Computed values

[DFT-r2SCAN] Na6O(PO4)(OH) [P213]: mass density = 2.26 g cm⁻³, atomization energy per atom = 3.99 eV/atom
[r2SCAN+U+rVV10] Mn23V2O50 [R-3]: exfoliation energy (E_exf) = 8.3 meV Å⁻²
[DFT-r2SCAN] Hf5AuB8Bi [P3m1]: magnetic moment = 0.00 μB/atom
[DFT-r2SCAN] LuAuO2 [R-3m]: volume per atom = 15.6 Å^3/atom
[DFT-r2SCAN] TiAl4C4 [P-3m1]: mass density = 3.38 g cm⁻³, E_hull (compound itself excluded from the hull) = 64 meV per atom, atomization energy per atom = 5.83 eV/atom, total density of states (TDOS) at E_F = 0.16 per eV per atom
[r2SCAN+DMFT at 600 K with a fixed double counting] ScMnP [Pnma], double counting: fixed, kelvin: 600: proportion of states on the magnetic ions at the poorer edge of the DMFT band gap, defined as 0 if the gap is absent or set by a broad band = 0.00 %
[PBE0] CaTa4O11 [P6322]: PBE0 band gap = 5.90 eV; vs expt.: band gap = 4.4 eV (powder)
[DFT-r2SCAN] Ti2TcFe [P4/mmm], (201) surface: γ_surf = 2.71 J/m^2
[r2SCAN+rVV10] CuMg8Hg6MoTe16 [Cm]: rigidity modulus = 12 GPa, modulus of elasticity in tension = 33 GPa
[DFT-r2SCAN] C40 vanadium disilicide(10-11) slab [P6222]: E_vac − E_F = 4.72 eV; vs expt.: VSi2 (P6222): work function = 3.2 eV (298 K)
[DFT-r2SCAN] LaAlSi [I41md]: rigidity modulus = 59 GPa, modulus of elasticity in tension = 142 GPa
[r2SCAN+rVV10, against HSE06's band edges] Cs2SiSe3 [C2/m], interstitial H: depth of the donor charge transition level from the CBM = 1.87 eV, acceptor ionization energy = 1.28 eV, min(E_T − E_V, E_C − E_T) for the deepest defect level = 1.28 eV
[DFT-r2SCAN] BaCa8Y4Hf16Cu6Te12Se [P4/mmm]: bulk modulus = 63 GPa
[DFT-r2SCAN] rubidium perrhenate [I41/a]: volume per atom = 18.8 Å^3/atom
[DFT-r2SCAN] NiRh2 [Immm]: volume per atom = 12.8 Å^3/atom
[r2SCAN+rVV10] Ba3PtSe [P3m1]: rigidity modulus = 8 GPa, modulus of elasticity in tension = 21 GPa
[DFT-r2SCAN] MgZrF6 [P21/c]: magnetic moment = 0.00 μB/atom
[DFT-r2SCAN] ordered Ta0.5Nb0.5(010) slab [Cmmm]: γ_surf = 2.38 J/m^2
[DFT-r2SCAN] ordered Ni2Sn0.5Ge0.5 [Pmn21], slab: large (remark: +0.57 eV on another face): difference in adsorption energies (H minus Cl) at the r²SCAN level = 0.78 eV
[DFT-HSE06] Ti2Fe4AlSb [P4/mmm]: calculated E_g = 1.83 eV
[r2SCAN+rVV10] rock salt strontium telluride [Fm-3m]: mass density = 4.81 g cm⁻³, atomization energy per atom = 4.25 eV/atom; vs expt.: density = 4.83 g/cm³ (rock-salt), cohesive energy = 660 kJ/mol, or 3.42 eV per atom (heats of formation)
[DFT-r2SCAN] NiAl6TiO12(001) slab [P-1]: γ_surf = 1.68 J/m^2
[DFT-r2SCAN] KAgGaAlO4 [Pc]: mass density = 4.58 g cm⁻³, E_hull (compound itself excluded from the hull) = 67 meV per atom, atomization energy per atom = 4.74 eV/atom
[DFT-r2SCAN] CaIrZn [Cmcm]: volume per atom = 19.4 Å^3/atom
[r2SCAN's bands and phonons, by Fröhlich's formula] vaterite-type yttrium borate [C2/c]: dimensionless Fröhlich carrier–phonon coupling (greater of α_e and α_h, r²SCAN phonons) = 6.7
[DFT-r2SCAN] zinc orthoperiodate [P312]: volume per atom = 10.7 Å^3/atom
[DFT-r2SCAN] La7YGa8O24(10-1) slab [Pm]: γ_surf = 1.34 J/m^2
[DFT-r2SCAN] ZrTiW2N5 [R3m]: volume per atom = 10.2 Å^3/atom
[DFT-r2SCAN] Ba2PdGa [P21/m]: volume per atom = 33.3 Å^3/atom
[DFT-r2SCAN] Nb3Co2Au3 [Pmma]: maximum local magnetic moment = 1.50 μ_B, net magnetization = 0.00 T, magnitude of the spin polarisation P at the Fermi energy = 0.00 %
[HSE06 with spin-orbit coupling] ordered InI0.5Br0.5 [Amm2]: HSE06 direct–fundamental gap difference including SOC = 0.28 eV, HSE06 energy gap without minus with spin-orbit interaction = 0.10 eV
[DFT-r2SCAN] YCo2B2 [I4/mmm]: mass density = 6.43 g cm⁻³, E_hull (compound itself excluded from the hull) = -46 meV per atom, total density of states (TDOS) at E_F = 0.30 per eV per atom